First-principles data

Zn5SSe3Te [R3m, no. 160]
functional: PBEsol
lowest zone-centre optic mode frequency (negative when imaginary): 33.44 1/cm
average lattice thermal conductivity at room temperature: 9.954 W/mK
κL perpendicular to c at room temperature: 10.96 W/mK
mean phonon thermal conductivity κph at room temperature, excluding phonon-isotope scattering: 10.35 W/mK

potassium tantalate [R-3, no. 148]
functional: HSE06
remark: without LO-TO splitting
highest phonon wavenumber at q = 0 (without LO–TO splitting): 801 1/cm
measured: KTaO3 (Pm-3m): highest zone-centre phonon 546 cm⁻¹ (single crystal, 300 K, hyper-Raman scattering)

MgCdS2 [R-3m, no. 166]
functional: RS-DDH
theoretical band-gap energy: 2.6 eV

AgZn2AlSeS3 [Cm]
functional: r²SCAN
cell volume per atom: 21 A^3/atom

Ge7Si3 [R3m, no. 160], (11-20) biaxial strain, ε = +0.8%
functional: PBEsol
remark: without LO-TO splitting
highest phonon wavenumber at q = 0 (without LO–TO splitting): 455 1/cm

MgMn2Hg2Te5 [Imm2, no. 44], constrained to the MgCd2Hg2Te5 lattice
functional: HSE06
lowest zone-centre optic mode frequency (negative when imaginary): 23.04 1/cm

FrRb2Ag3P2 [R-3m, no. 166]
functional: PET-MAD-S 1.6 (machine-learned potential)
ΔEf: -0.4 eV atom⁻¹

AgRh4Ti5 [P4/mmm, no. 123]
functional: r²SCAN
lowest zone-centre optic mode frequency (negative when imaginary): 41.08 1/cm

CsSnTlCl6 [P312, no. 149]
functional: PET-MAD-S 1.6+D3(BJ) (machine-learned potential)
C11: 17.11 GPa
C12: 24.38 GPa
C13: 11.11 GPa
C33: 10.58 GPa
C44: 6.79 GPa

D03 Fe3Ga
functional: r²SCAN
magnetization M: 1.9 Bohr magnetons per atom

TaNiCuSi2 [I-4m2, no. 119]
functional: r²SCAN
electronic DOS in a window of about ±0.2 eV centered on the Fermi energy: 0.194 states/eV per atom

Hf3S2Se3Te [P3m1], -0.8% biaxial strain in the (0001) plane
functional: optB88-vdW
theoretical band-gap energy: 0.0 eV